Computed values

Q: What does PBE+U give for F₇MnNa₂Rh [Imma]?
A: The lattice constant a is 7.512 Å, the lattice constant b is 10.71 Å and the lattice constant c is 7.636 Å.

Task: estimate the GGA-PBE result for ordered Ta₀.₅Nb₀.₅N [C2] ((010) biaxial strain, ε = -1%).
Answer: lattice constant a 10.67 Å, lattice constant b 5.274 Å, lattice constant c 5.778 Å, density 11.00 g/cm³, mean distance to the nearest neighbour 2.084 Å and shortest distance from Ta to its first shell of neighbours 2.040 Å

Q: What does PBE+U give for Cr₂F₁₁SrTl [I4/m]?
A: The lattice constant a is 9.037 Å and the lattice constant c is 9.620 Å.

When unstrained WAl5 (δ, hexagonal, P63) is measured, the density is 5.71 g/cm³ (X-ray).
Task: estimate the r²SCAN result for WAl5 [P6322] (+1.6% uniaxial strain along [0001]).
Answer: lattice constant a 4.851 Å, lattice constant c 8.967 Å, density 5.793 g/cm³, mean distance to the nearest neighbour 2.761 Å, shortest distance from Al to its first shell of neighbours 2.759 Å and longest distance from Al to its first shell of neighbours 2.833 Å

Task: estimate the GGA-PBE result for Ag₂CoCu₅ [P3m1] (-1.5% uniaxial strain parallel to [11̄00]).
Answer: lattice constant a 2.653 Å, lattice constant c 17.42 Å, density 9.159 g/cm³, mean distance to the nearest neighbour 2.573 Å, shortest distance from Co to its first shell of neighbours 2.534 Å and longest distance from Co to its first shell of neighbours 2.785 Å

Experiment gives B4Fe2Mo (Immm) a = 2.987, b = 3.097, c = 12.75 Å (single crystal, 293 K, single-crystal X-ray diffraction, on the paper's own axes).
Task: estimate the GGA-PBEsol result for B₄Fe₂Mo [Immm] (+1.5% uniaxial strain parallel to [001]).
Answer: lattice constant a 2.958 Å, lattice constant b 3.043 Å, lattice constant c 12.69 Å, density 7.292 g/cm³, mean distance to the nearest neighbour 1.943 Å and shortest distance from Mo to its first shell of neighbours 2.320 Å

Q: What does PBE+U give for Ca₂MnMoO₆ [R3̄m]?
A: The lattice constant a is 5.574 Å and the lattice constant c is 14.55 Å.

In experiments on CuTi (amorphous), the density is 6.25 g/cm³.
Task: estimate the LDA result for CuTi [P6̄m2].
Answer: lattice constant a 2.606 Å, lattice constant c 4.481 Å, density 7.018 g/cm³ and mean distance to the nearest neighbour 2.606 Å